AMSET without the carriers' screening of phonons (r²SCAN's bands fitted to HSE06's, with spin-orbit coupling) run on Cd2MgO3 in Cmc21 finished: electron mobility at 600 K (AMSET) = 33 cm2/V·s, AMSET power factor at 600 K and optimal electron doping = 2.5 μW/(cm K²), AMSET-predicted Seebeck coefficient α at 600 K for 10¹⁹ cm⁻³ electron doping = -216 uV/K, peak dimensionless figure of merit for electron carriers at 600 K with an assumed phonon thermal conductivity κ_ph = 0.13, electron mobility μ_e at 600 K along the second-highest-mobility axis (AMSET) = 34 cm2/V·s, polar optical phonon scattering rate of electrons in the pure crystal at 600 K = 148.4 per ps
r2SCAN run on Y5AsS4 in Immm finished: ω_log (r2SCAN) = 15.5 meV, r2SCAN London penetration depth λ_L in the clean limit = 43 nm, intrinsic coherence length ξ_0 from r²SCAN = 363 nm, superconducting gap variation over the Fermi surface (r2SCAN) = 69 %, electron–phonon coupling constant times mean square phonon energy in r2SCAN = 198 meV²
anisotropic Eliashberg theory in r²SCAN run on Pt3Hf in Pmmn finished: Tc within anisotropic Migdal-Eliashberg theory at the r2SCAN level = 0.0 K
G0W0 with the Bethe-Salpeter equation (from r²SCAN) run on Al2BeSiN4 in I-42m finished: computed optical bandgap at the G0W0/BSE level = 5.26 eV, energy of the lowest-lying direct excitonic state at the G₀W₀+BSE level = 5.26 eV, computed exciton binding energy included in the optical gap = 0.25 eV
r²SCAN+rVV10 run on Sn3BaS4 in P21/c finished: E_f = -0.97 eV per atom
r²SCAN with independent particles and HSE06's gap, at long wavelengths run on La2Ti2O7 in Cmc21 finished: IPA birefringence Δn(0) in the static limit = 0.025, static refractive index in the independent-particle approximation = 2.16
DD-RSH-CAM with spin-orbit coupling run on Nb2LaCsO7 in P4/mmm finished: computed electronic band gap = 4.37 eV
HSE06 run on orthorhombic oxovanadium(IV) sulfate finished: computed minimum direct band gap = 3.43 eV
r²SCAN, with independent particles run on La4N3H in Cmmm finished: film k at 248 nm = 1.42, optical constant n of the film at a wavelength of 248 nm = 2.38
HSE06 run on K2ZnSe2 in Ibam finished: computed electronic band gap = 3.30 eV [experiment: band gap 3.4 eV (powder, diffuse reflectance)]
HSE06 run on normal spinel zinc iron oxide finished: magnetization M = 1.43 Bohr magnetons per atom
r2SCAN run on Hf3CN2 in Immm finished: E_f = -1.68 eV per atom
r2SCAN run on (10-1)-oriented monoclinic FeUGe surface finished: WF = 4.19 eV
r2SCAN run on Zn2MnBa2Sb2O2 in I4/mmm finished: computed electronic band gap = 0.00 eV
r2SCAN run on Pd6Cd2H in Fm-3m finished: product λ⟨ω²⟩ of EPC constant and mean square phonon frequency in r2SCAN, with any SOC correction = 172 meV², α²F-weighted log-average phonon energy from r2SCAN, including any correction for SOC = 14.5 meV
HSE06 run on CaSi2O5 in Pbam finished: magnetization M = 0.00 Bohr magnetons per atom
r²SCAN0 run on CaTlCsO3 in Cmcm finished: high-frequency dielectric constant = 3.59, lowest zone-center optical phonon frequency = 38 cm-1, max. Gamma-point phonon frequency (incl. LO/TO splitting) = 656 cm-1
Boltzmann equation in r²SCAN run on MgGe2O5 in Cmcm finished: fraction of the phonon thermal conductivity carried by interband tunneling at 300 K (r2SCAN BTE) = 9.82 %, anisotropy factor κ_lat(max)/κ_lat(min) at T = 300 K from the BTE with the r2SCAN meta-GGA = 1.15, r2SCAN phonon thermal conductivity κ_ph in the direction of poorest heat conduction at 300 K = 6.23 W/m·K, average phonon linewidth-to-frequency ratio at 300 K from the Boltzmann transport equation with r2SCAN = 3.95 %, average lattice thermal conductivity at 300 K from the Boltzmann transport equation with r2SCAN = 6.80 W/m·K
a calculation of effective masses (r²SCAN on HSE06's structure, without spin-orbit coupling) run on monoclinic AlGaO3 finished: splitting between the spin-up and spin-down conduction band minima = 0.00 eV, energy of the next band above the CBM at the same k-point, relative to the CBM = 2.32 eV, minimum splitting between the top two valence bands near the VBM = 0.32 eV, hole effective mass in the lightest direction = 2.20 mₑ, hole effective mass in the heaviest direction = 6.73 mₑ, absolute VBM offset between spin channels = 0.00 eV
r²SCAN, from the Fermi surface run on Tc3Ti5 in P4/mmm finished: direction-averaged plasma frequency = 3.89 eV
r2SCAN run on Mg2Si2Sb3P in C2 finished: crystallographic density D_x = 3.79 g/cm³, ΔE vs. competing phases = 115 meV atom⁻¹, cohesive energy per atom = 3.17 eV per atom
r2SCAN run on AuCuSiO3 in Cm, without spin polarization finished: cell volume per atom = 13.7 Å³ per atom
Ziman's formula (on r²SCAN's electron-phonon coupling, with PBEsol's spin-orbit correction) run on ordered W0.5Mo0.5 in Fd-3m finished: r2SCAN phonon-limited temperature coefficient of resistivity α at 300 K with any correction for spin-orbit coupling = 0.377 % per K
r2SCAN run on InNb3O9 in Pmc21, (210) surface finished: ionization energy = 7.65 eV